formula, symmetry, case, observed, functional, remark, highest phonon wavenumber at q = 0 (without LO–TO splitting) [cm^-1]
Au2AgPd2Sn, P-4m2, -, -, PET-OMat-S (machine-learned potential), without LO-TO splitting, 176
YPdP, P63/mmc, -, -, AM05, without LO-TO splitting, 326
Hf2SnS2Se4, P3m1, -3% (0001) biaxial strain, -, rVV10, without LO-TO splitting, 325
TeBr3, Cm, 1 GPa, -, optB88-vdW, without LO-TO splitting, 211
K2SnCl2I4, C2/m, -, -, r²SCAN, without LO-TO splitting, 270
PbSnS3, C2/m, -, -, GGA-PBEsol, without LO-TO splitting, 335
strontium carbonate, R3m, uniaxially strained by +2% along [1-100], "unstrained SrCO3 (Pnma): highest zone-centre phonon = 1546 cm⁻¹ (298 K, Raman spectroscopy)", PBEsol+D3(BJ), without LO-TO splitting, 1441
B4 magnesium selenide, -, -1% (0001) biaxial strain, -, r2SCAN+D3(BJ)-ATM, without LO-TO splitting, 307
In3Ga4As7, R3m, -, -, PET-OMat-S+D3(BJ) (machine-learned potential), without LO-TO splitting, 260
Cd3Zn2Se4Te, Cm, at 4 GPa, -, HSE, without LO-TO splitting, 236
NiAg2In4, R-3m, -, -, HSE, without LO-TO splitting, 211
In2NP, Pmm2, -, -, r²SCAN, without LO-TO splitting, 536
YScCu2Ga2, P-3m1, -, -, HSE, without LO-TO splitting, 237
Y4CNS2, P2/m, -, -, GGA-PBEsol, without LO-TO splitting, 483
Al3BN2P2, P-4m2, +2.4% (001) biaxial strain, -, r²SCAN, without LO-TO splitting, 705
Cr3Bi2, R-3m, -, -, r²SCAN, without LO-TO splitting, 322
MgSnBi2, I-42d, -, -, GGA-PBEsol, without LO-TO splitting, 229
InGaAlSb3, Cc, -, -, PET-MAD-S 1.6 (machine-learned potential), without LO-TO splitting, 308
MnOsAl, P4/nmm, "+2% [100] uniaxial strain, lateral dimensions fixed", -, r²SCAN, without LO-TO splitting, 380
Pb3SnS4, Amm2, +0.8% biaxial strain in the (001) plane, -, rVV10, without LO-TO splitting, 237
HfCuGaAl, Pmmm, -, -, PET-MAD-S 1.6 (machine-learned potential), without LO-TO splitting, 325
rock-salt niobium monocarbide, Fm-3m, uniaxially strained by +1.5% along [111], "unstrained NbC (Fm-3m): zone-centre TO phonon = 17 THz (zone-centre optical mode, TO and LO not distinguished)", MEAM (force field), without LO-TO splitting, 534
Ga3VO7, R3m, -, -, GGA-PBEsol, without LO-TO splitting, 995
Mg2AgZn2Hg, C2/m, "+2.25% biaxial strain in the (001) plane, other dimensions held", -, HSE, without LO-TO splitting, 224
Zn4S3Te, R3m, -, -, GGA-PBEsol, without LO-TO splitting, 333
CoNiCuAl2, P3m1, +1.5% shear strain between [0001] and [1-100], -, PET-OMat-S (machine-learned potential), without LO-TO splitting, 394
HfSn2PtS8, C2/m, -3% (100) biaxial strain, -, GGA-PBEsol, without LO-TO splitting, 336
Li2AgAsS4, I-42m, +3% (100) biaxial strain, -, r²SCAN, without LO-TO splitting, 390
Mo4SiC2P, P-6m2, -, -, GGA-PBEsol, without LO-TO splitting, 626
ScRhPt2, P4/mmm, "+2% uniaxial strain along [100], other dimensions held", -, HSE, without LO-TO splitting, 235
MoV, Pm-3m, -, -, vdW-DF2, without LO-TO splitting, 271
CdSnS2, C2/m, "(001)-plane biaxial strain: +2.4%, cell clamped out of plane", -, GGA-PBEsol, without LO-TO splitting, 232